Calculations on ordered ScTe0.5S0.5 (R3m) with r2SCAN yield an atomic volume of 21.2 Å³ per atom.
Calculations on the (100) face of Rb2KScF6 (I4/m) with r2SCAN yield a surface energy of 0.38 J/m^2.
With r2SCAN+rVV10, we obtain for the (001) face of AgCuGa2Te2Se2 (C2) a surface energy of 0.59 J/m^2.
Calculations on wolframite InTaO4 (P2/c) with G0W0 with the Bethe-Salpeter equation (from r2SCAN) yield a lowest direct excitonic transition energy from G₀W₀ and the Bethe–Salpeter equation of 5.30 eV and a calculated Eb of the optical-gap exciton of 0.65 eV.
Calculations on NaMgAs (P4/nmm) with the RPA on a second structure type (on r2SCAN's orbitals) yield a relative energy ΔE of the half-Heusler structure (RPA) of 93 meV atom⁻¹.
With r2SCAN, we obtain for Mg2RuH6 (Fm-3m) a density ρ of 3.59 g/cc, an E_hull (compound itself excluded from the hull) of -94 meV atom⁻¹ and a cohesive energy of 3.04 eV per atom.
Calculations on brucite-type Fe(OH)2 with r2SCAN+U+rVV10 yield a maximum atomic magnetic moment μ_max of 3.52 Bohr magnetons, a magnetic polarization J of 0.00 T and an E(lowest non-FM order) − E(FM) of -0.9 meV per magnetic atom. Experimentally, it has an ordered moment of 3.5 μB (for Fe, 10 K, neutron powder diffraction).
Calculations on Ba3(AsO4)2 (R-3m) with HSE06 yield a calculated smallest valence-to-conduction band separation at the same k-point of 6.57 eV.
Calculations on SiSe (Pnma) with r2SCAN+rVV10 yield an atomic volume of 21.9 Å³ per atom.
Calculations on La3RhPd (R3) with r2SCAN yield a density ρ of 7.61 g/cc, an E_hull (compound itself excluded from the hull) of 25 meV atom⁻¹, a cohesive energy of 4.95 eV per atom and a density of states at the Fermi level of 0.93 per eV per atom.
Calculations on MnSn (P4/nmm) with r2SCAN yield a density ρ of 7.33 g/cc, an E_hull (compound itself excluded from the hull) of 147 meV atom⁻¹, a cohesive energy of 3.15 eV per atom and a density of states at the Fermi level of 0.52 per eV per atom.
With r2SCAN, we obtain for the (0001) face of Zr2Fe3Si (P63/mmc) an electron work function of 3.55 eV.